Computed values

DFT-HSE06 predicts that epsilon-InAu₃ (remark: without LO-TO splitting) has a maximum zone-center phonon frequency (no LO-TO splitting) of 149 cm-1.
DFT (LDA) predicts that AuNi₂Y₃ in P4/mmm (remark: doubtful: it includes the strain energy of another functional's geometry) has a ΔE_f of -0.5 eV per atom.
SOGGA predicts that SrRaSe₂ in R3̄m has an atomic volume of 34 Å^3/atom.
DFT (LDA) gives A15 SnV₃ (+1% biaxial strain in the (001) plane, other dimensions held) a density of states N(E) averaged over approximately E_F ± 0.2 eV of 1.596 states/eV per atom, an E_strain of 2.825 meV atom⁻¹ and a mean in-plane stress (negative in compression) of 3.438 GPa.
DFT-HSE06 gives Ir₂RhTa in P4/mmm (remark: doubtful: it includes the strain energy of another functional's geometry) a ΔE_f of -0.9 eV per atom.
DFT-HSE06 gives InP in P42/mnm (remark: without LO-TO splitting) a maximum zone-center phonon frequency (no LO-TO splitting) of 352 cm-1. In the lab, InP (zincblende, F-43m) shows a highest zone-centre phonon of 308.2 cm⁻¹ (4.2 K, quoted from earlier work).
PBE0 predicts that Pb₂CaBr₆ in R3̄m has a theoretical direct band gap of 4.195 eV.
DFT-PBEsol predicts that Al₃ZnNi₄ in P4/mmm has an incompressibility of 172 GPa.
rev-vdW-DF2 gives Au₃In₂As₅ in R3m (on the lattice of In2Au3Sb5) a density of states N(E) averaged over approximately E_F ± 0.2 eV of 0.676 states/eV per atom.
HISS gives Pb₃CdS₂Se₂ in Pmm2 (on the lattice of MgPb3S2Se2) a theoretical band-gap energy of 0.5 eV.
MACE-MPA-0 (machine-learned potential) gives SnBaS₃ in R3̄c an incompressibility of 50 GPa.
DFT-r2SCAN predicts that Sn₇Ge₆PbSi₂ in Pm has an average nearest-neighbor distance around Si (CN = 4) of 2.557 Å and an average nearest-neighbor distance around Pb (CN = 4) of 2.716 Å.
PET-OMat-S (machine-learned potential) predicts that NbZrC in P6̄2m has a lowest Γ-point phonon frequency excluding acoustic modes (imaginary reported as negative) of 84.42 cm-1.
DFT-PBEsol predicts that Pt₅IrNb₂ in I4/mmm (-2% uniaxial strain along [100]) (remark: without LO-TO splitting) has a maximum zone-center phonon frequency (no LO-TO splitting) of 186 cm-1.
WC gives Cd₂Pt₃ in C2/m a density of states N(E) averaged over approximately E_F ± 0.4 eV of 0.561 states/eV per atom.
PET-OMat-S (machine-learned potential) predicts that B20 RuGe in P213 (+1.5% biaxial strain in the (111) plane) has a Tr(κ_L)/3 at 300 K of 4.252 W/(m K), a lattice thermal conductivity perpendicular to the c axis at 300 K of 4.187 W/(m K), a κ_ph ∥ c at 300 K of 4.382 W/(m K) and an average lattice thermal conductivity of the isotopically pure crystal at 300 K of 4.325 W/(m K).
rVV10 gives Ga3SeS2 in P-1 (remark: doubtful: it relaxed to a cell whose proportions differ from the given one's by over 8%) an atomic volume of 24 Å^3/atom.
rMS-RPBEl gives InIr₂Hf in P4/mmm an atomic volume of 17 Å^3/atom.
rVV10 predicts that ReTiS₃Se in P3m1 has an incompressibility of 51 GPa.
DFT-HSE06 gives Ca₂KRbAs₂ in P4mm an average electron effective mass of 0.24 m₀.
HISS predicts that RhLi₃O₄ in Cmmm (remark: not the ground state) has a maximum atom-resolved spin moment of 1.041 μ_B.
MACE-MPA-0 (machine-learned potential) predicts that Ag₃PdLa₄ in P4/mmm has a lowest Γ-point phonon frequency excluding acoustic modes (imaginary reported as negative) of 27.76 cm-1.
DFT-r2SCAN gives Bi₄Sc₇Zr in I4̄2m (on the lattice of ZrSc7Sb4) (remark: without LO-TO splitting) a maximum zone-center phonon frequency (no LO-TO splitting) of 279 cm-1.
BEEF-vdW predicts that KSrMgIn in F-43m has a ΔE_f of 0.0 eV per atom.
DFT (LDA) predicts that PSeCl in P3m1 (on the lattice of AsSeCl) (remark: without LO-TO splitting) has a maximum zone-center phonon frequency (no LO-TO splitting) of 360 cm-1.
MS1 gives Al₃Ni₂Ru in P4/mmm an atomic volume of 12 Å^3/atom.
PBEsol0 gives SnSi2 in I41/amd (+1.6% biaxial strain in the (110) plane) (remark: doubtful) a theoretical band-gap energy of 1.1 eV.
DFT (LDA) predicts that Al₃PAsSb in Cm (+6.75% shear strain between [010] and [001]) has an E_strain of 13.64 meV atom⁻¹ and a tangential stress of 2.737 GPa.
DFT-PBEsol gives ScSi₂NbO₈ in I4̄m2 a ΔE_f of -3.0 eV per atom.
DFT-PBEsol predicts that Sc2SbSe in R3m (on the lattice of Sc2SbTe) has a product of resistivity and electron mean free path in the ab plane of 15.71 10⁻¹⁶ Ω m² and an out-of-plane (c-axis) ρλ product of 40.86 10⁻¹⁶ Ω m².
DFT (LDA) predicts that Pt₅W in P6̄2m (+3% uniaxial strain along [1-100], other dimensions held) has a theoretical band-gap energy of 0.0 eV.
RPA@r2SCAN gives PdTa₃ in Pm3̄n a ΔE_f of -0.2 eV per atom.